DFT results

EuCuTeF (space group P4/nmm) was studied in r²SCAN, where its net magnetization equals 1.75 μB/atom. Within HSE06+D3(BJ), C$_{3}$H$_{3}$IN$_{2}$O$_{3}$ (space group P2$_{1}$/m) is found to have a calculated direct gap E$_{g}$,dir of 3.857 eV. In the lab, InN (P63mc) shows a volume of 15.39 Å³/atom (diffraction). rock-salt indium mononitride was studied in HSE, where its atomic volume equals 12.5 Å³ per atom. SbAsTe$_{3}$ (space group P2$_{1}$/m) was studied in r²SCAN, where its E$_{form}$ equals -0.02 eV per atom. C$_{18}$H$_{10}$F$_{2}$N$_{2}$Se$_{4}$ (space group P-1) was studied in SevenNet-l3i5 (machine-learned potential) (remark: doubtful: it includes the strain energy of another functional's geometry), where its E$_{form}$ equals -0.09 eV per atom. In the lab, NbSn2 (Fddd) shows a volume of 22.19 Å³/atom (diffraction). NbSn$_{2}$ (space group I4/mcm) was studied in PET-MAD-S 1.6 (machine-learned potential), where its atomic volume equals 22.5 Å³ per atom. Within optPBE-vdW, Rb2Sc2Bi2S (space group I4/mmm) is found to have a density of states within about 0.2 eV of the Fermi energy of 0.244 states/eV per atom. PbLaN (space group P4/nmm) was studied in optB88-vdW (remark: without LO-TO splitting), where its highest-frequency Γ mode without LO–TO splitting equals 442 cm-1. Within r²SCAN, B$_{2}$Al$_{10}$AsP$_{7}$Sb$_{4}$ (space group Cm) is found to have a ⟨d⟩ from the B site to its 4 NNs of 2.206 Å. C$_{9}$H$_{5}$N (space group P-1) (+1.5% biaxial strain in the (010) plane) was studied in rVV10, where its strain energy E$_{s}$ equals 0.745 meV per atom and its average in-plane normal stress (+ tensile, − compressive) equals 0.719 GPa. Within LDA, potassium metaaluminate (space group Pbca) (+1.6% biaxial strain in the (001) plane, other dimensions held) (remark: doubtful) is found to have a harmonic average of the effective mass of holes over crystal directions of 3.735 m_e. Sn$_{3}$Si$_{3}$C$_{4}$Ge$_{2}$ (space group Pmm2) was studied in r²SCAN, where its density of states within about 0.4 eV of the Fermi energy equals 0.131 states/eV per atom. Pt$_{5}$NiGeSi$_{2}$ (space group I-4m2) was studied in PET-OMat-S (machine-learned potential), where its isotropic shear modulus μ (Hill approximation) equals 52.07 GPa, its Hill-averaged Young's modulus equals 142.3 GPa, its elastic tensor component C$_{11}$ equals 245.3 GPa, its elastic tensor component C$_{12}$ equals 174.8 GPa, its elastic tensor component C$_{13}$ equals 145.1 GPa and its elastic tensor component C$_{33}$ equals 197.5 GPa. Within PET-OMat-S (machine-learned potential), Sr4CaS5 (space group I4/mmm) (remark: without LO-TO splitting) is found to have a highest-frequency Γ mode without LO–TO splitting of 282 cm-1. In$_{2}$Al$_{4}$P$_{3}$Sb$_{3}$ (space group P-4m2) was studied in PET-MAD-S 1.6+D3(BJ) (machine-learned potential), where its E$_{form}$ equals -0.33 eV per atom. Within GGA-PBEsol, ScTiIr$_{2}$ (space group P4/mmm) is found to have a density of states within about 0.2 eV of the Fermi energy of 0.560 states/eV per atom and a mean Fermi velocity ⟨v$_{F}$⟩ of 4.313 10⁵ m/s. In experiments on unstrained AgAlSe2 (chalcopyrite, I-42d), the band gap is 2.55 eV. chalcopyrite silver aluminium diselenide (-0.5% uniaxial strain along [001]) was studied in GGA-PBEsol, where its calculated electronic band gap equals 1.08 eV. Within SCAN, ZnCuAl$_{4}$O$_{8}$ (space group F-43m) (at 8 GPa) is found to have a net magnetization of 0.07 μB/atom. Within GGA-PBEsol, scandium dioxide (space group C2/m) (+1.2% biaxial strain in the (001) plane) is found to have an atomic volume of 10.5 Å³ per atom. C$_{2}$H$_{9}$N$_{4}$Se$_{4}$P (space group Cc) was studied in rVV10, where its E$_{form}$ equals -0.12 eV per atom. Within GGA-PBEsol, PbCd2Te3 (space group C2/c) is found to have an E$_{form}$ of -0.29 eV per atom. SnPt3S8 (space group C2/m) (+2.4% biaxial strain in the (100) plane, other dimensions held) was studied in rev-vdW-DF2, where its harmonic average of the effective mass of holes over crystal directions equals 0.829 m_e, its strain energy E$_{s}$ equals 14.89 meV per atom and its average in-plane normal stress (+ tensile, − compressive) equals 4.983 GPa. CAsF5N2OTe2 (space group P21/c) was studied in rVV10, where its compression modulus equals 19 GPa. Mg$_{3}$HfTi$_{2}$Ni$_{6}$ (space group Cmmm) was studied in MACE-MPA-0 (machine-learned potential), where its E$_{form}$ equals -0.35 eV per atom. Pb$_{3}$Hg$_{3}$S$_{2}$Se$_{4}$ (space group P-3m1) was studied in GGA-PBEsol, where its lowest zone-centre optic mode frequency (negative when imaginary) equals -32.67 cm-1. MoV$_{2}$N (space group P4/nmm) was studied in r2SCAN+SOC, where its density of states within about 0.2 eV of the Fermi energy equals 0.613 states/eV per atom. Within HSE, PdFeCl$_{4}$ (space group I-4) (spins up-down-up-down) is found to have a calculated electronic band gap of 1.88 eV. Within HSE06+D3, C$_{8}$H$_{18}$As$_{2}$O$_{4}$ (space group C2/m) (at 1 GPa) is found to have a calculated direct gap E$_{g}$,dir of 5.569 eV and a harmonic average of the effective mass of holes over crystal directions of 4.415 m_e. Ga$_{4}$Al$_{2}$As$_{3}$Sb$_{3}$ (space group P3m1) (-3% biaxial strain in the (0001) plane) was studied in HSE, where its calculated electronic band gap equals 0.53 eV. Measurements on MnTe (P63/mmc) find an ordered moment of 4.62 μB (single crystal, for Mn, 2 K, single-crystal neutron diffraction). Within PBEsol+SOC, manganese monotelluride (space group P4$_{2}$/mnm) (remark: not the ground state) is found to have a density of states within about 0.2 eV of the Fermi energy of 0.354 states/eV per atom, a maximum spin magnetic moment on a single atom of 4.338 Bohr magnetons and a largest magnitude of the atomic orbital moment μ$_{L}$ of 0.021 Bohr magnetons. InAl$_{3}$BAs$_{5}$ (space group Cm) was studied in r²SCAN, where its atomic volume equals 21.8 Å³ per atom. Within PET-MAD-S 1.6 (machine-learned potential), In$_{2}$GaP$_{3}$ (space group Immm) is found to have a compression modulus of 82 GPa.